DFT results

(010) In₃Ga₂P₃Sb₂ surface (space group No. 8), film thickness 4.2 Å | DFT-PBEsol | calculated minimum direct band gap 1.632 eV
RuSe2 (space group C2/m), sheet, 2 layers | HSE06+D3 | calculated minimum direct band gap 1.298 eV
(110) Cs₄KAu₅ surface (space group No. 123), film thickness 5.9 Å | hybrid DFT (HSE06) | calculated minimum direct band gap 1.706 eV
Ba2CaUO6 (space group P21/c) | hybrid DFT (HSE06) | calculated minimum direct band gap 4.229 eV
(112̄0) Ti₃Pt₂NiGe₃ surface (space group No. 156), film thickness 4.1 Å | hybrid DFT (HSE06) | calculated minimum direct band gap 0.681 eV
(001) Sc₂InN₃ surface (space group No. 63), film thickness 9.1 Å | hybrid DFT (HSE06) | calculated minimum direct band gap 2.643 eV
(100) BaMgBiF surface (space group No. 129), film thickness 13.9 Å | PBEsol+D3 | calculated minimum direct band gap 1.042 eV; vs measured: bulk BaMgBiF (LaOAgS-type (1111) tetragonal, P4/nmm): band gap = 0.9 eV (powder, diffuse reflectance)
(112̄0) Cd₄HgS₂Se₃ surface (space group No. 160), film thickness 4.2 Å | BLYP | calculated minimum direct band gap 1.987 eV
YSbS₃ (space group No. 11) | HISS | calculated minimum direct band gap 1.778 eV | harmonic average of the effective mass of holes over crystal directions 0.631 mₑ
SiSSe (space group No. 14), freestanding sheet, 1L nanosheet | rVV10 | calculated minimum direct band gap 2.803 eV
GaAl4P2Sb3 (space group Cm), (010) surface, 6.2 Å film | r2SCAN+rVV10 | calculated minimum direct band gap 0.645 eV
CsSnS₃, thin film exposing the (110) face, roughly 7 angstroms thick | HISS | calculated minimum direct band gap 3.573 eV
MgBeSn2As4 (space group I-4), (100) surface, 5.8 Å film | HISS | calculated minimum direct band gap 1.188 eV
Pb5SSe2Te2 (space group I4mm), (100) surface, 9.3 Å film | HISS | calculated minimum direct band gap 1.265 eV
anatase-type TaNO | HSEsol+SOC | calculated minimum direct band gap 2.957 eV; vs measured: TaNO (C2/m): smallest direct gap = 2.59 eV (powder, optical)
(101̄1) SrMg₂F₆ surface (space group No. 162), film thickness 13.6 Å | DFT-PBEsol | calculated minimum direct band gap 6.249 eV